Simulation summary

Compound	Space group	Case	Functional	Remark	Result	lab value
zinc-blende SiC	-	(110) facet, H-capped slab of thickness 9.2 Å	PBEsol	-	centre-to-centre vertical distance between the film's highest and lowest atoms other than hydrogen 7.695 angstrom; closest contact distance among atoms other than hydrogen 1.871 angstrom	-
tetragonal PbSn2Sr	P4/mmm	-	WC	-	K_0 43 GPa	-
In2TeSe	R3m	-	MACE-MPA-0+D3(BJ) (machine-learned potential)	without LO-TO splitting	maximum zone-center phonon frequency (no LO-TO splitting) 202 cm^-1	-
α-GeSe	Pnma	two-dimensional crystal, 1L	PBE0@PBE	-	ionization potential 5.06 eV	GeSe (orthorhombic (GeS-type, Pnma)): ionisation energy = 5.47 eV (photoemission)
cubic AcH2	Fm-3m	(111) facet, 6.7 Å slab	r2SCAN	-	surface energy σ 0.65 J/m2	-
rhombohedral Sc2O3	R3m	-	PBEsol	-	lattice parameter a 3.383 angstrom; cell parameter along the c axis 18.20 angstrom; theoretical density 3.809 g/cm^3; average distance from each atom to its closest neighbor 2.038 angstrom; minimum interatomic distance 1.964 angstrom	Sc2O3 (cubic, Ia-3): density = 3.841 g/cm³ (theoretical density)
HgCdSTe	P3m1	(11-20) surface, 6.5 Å film	PBEsol	-	surface energy σ 0.21 J/m2	-
orthorhombic NiPtSi2	Pmn2_1	-	r2SCAN+rVV10	doubtful: it includes the strain energy of another functional's geometry	ΔH_f -0.58 eV per atom	-
monoclinic Pt8GeSi3	P2/m	neutral platinum vacancy (VPt) (next to 1 Ge, 6 Pt and 3 Si), periodic cell with 24 atoms	PBEsol	-	N(E) within ~0.4 eV of E_F 0.317 states/eV per atom	-
rhombohedral Zr4HfN5	R-3m	tin on the zirconium site (SnZr) (site 1 of 2), 25% Sn-doped	PBEsol	-	N(E) within ~0.4 eV of E_F 0.219 states/eV per atom	-
tetragonal Pd4Se	P-42_1c	(001) facet, 5.6 Å slab	PBEsol	-	WF 4.95 eV	-
Ga2AlN3	P3m1	Sn substituting for Al (site 2 of 2), 25% Sn	PBE+D3(BJ)	doubtful	total magnetic moment per cell 0.166 μ_B; largest on-site spin moment 0.045 μ_B	-